crystal  space group  case  theory  mean atomic volume [Å3/atom]  observed
tetragonal LaAg₂SnGe  I4mm, #107  -  HSE06 hybrid DFT  22.8  -
CoNi3  R-3m  +0.8% biaxial strain in the (0001) plane  EAM (force field)  11.2  -
trigonal CdIr₂Sn₂  P3̄m1, #164  -  DFT (PBEsol)  19.1  -
rhombohedral ordered In₀.₅Al₀.₅P₀.₅As₀.₅  R3m, #160  (0001) in-plane biaxial strain of +3%  PBEsol+D3(BJ)  24.4  -
orthorhombic PtAu₂Hg  Cmm2, #35  -  r2SCAN+D3(BJ)  17.4  -
tetragonal Rb₅NaS₂Te  P4/mmm, #123  -  SevenNet-l3i5 (machine-learned potential)  50.0  -
tetragonal ordered Hf₀.₅Zr₀.₅RuSb  P4̄m2, #115  +1.2% uniaxial strain parallel to [110]  vdW-DF3-opt1  20.7  -
MgScPt  Cmcm  -1.5% biaxial strain in the (001) plane  BEEF-vdW  18.9  -
PbTi2O5  Pmmn  at 3 GPa  PET-MAD-S 1.6+D3(BJ) (machine-learned potential)  11.7  -
CsRbHfCl2I4  Cm  -  HSE06 hybrid DFT  41.9  -
InGeTe2  R-3m  -  BEEF-vdW  30.2  -
MoCo2  Cmcm  at 20 GPa  r2SCAN+rVV10+SOC  11.0  -
tetragonal VW₂B₂  P4/mbm, #127  -  DFT (PBEsol)  10.7  -
tetragonal Bi₂O₂Te (bismuth oxytelluride)  I4/mmm, #139  (001) in-plane biaxial strain of +1.6%  DFT (PBEsol)  20.2  -
Ti2Rh2AsP  P-4m2  -  HSE06 hybrid DFT  16.0  -
orthorhombic CGe₂Si₅  Pmm2, #25  -  r2SCAN meta-GGA  17.9  -
orthorhombic ScZnRhO₄  Imma, #74  -  DFT (PBEsol)  11.2  -
orthorhombic BaScAgS₂Se  Cmcm, #63  under 2 GPa  r2SCAN meta-GGA  23.2  -
tetragonal CuGa₂AsS₂  I4̄m2, #119  -  DFT-LDA  19.4  -
Ag3As  Pm-3m  -  DFT (PBEsol)  29.4  -
trigonal Cd₂SCl₂  P3̄m1, #164  -  vdW-DF3-opt2  22.9  -
MgCdHg2S4  Cm  -  DFT (PBEsol)  24.5  -
hexagonal delafossite YCuO₂  -  -  r2SCAN meta-GGA  15.3  -
Ni3Sn-type MoRh₃  -  -  SevenNet-0 (machine-learned potential)  14.5  volume 14.02 Å³/atom (diffraction)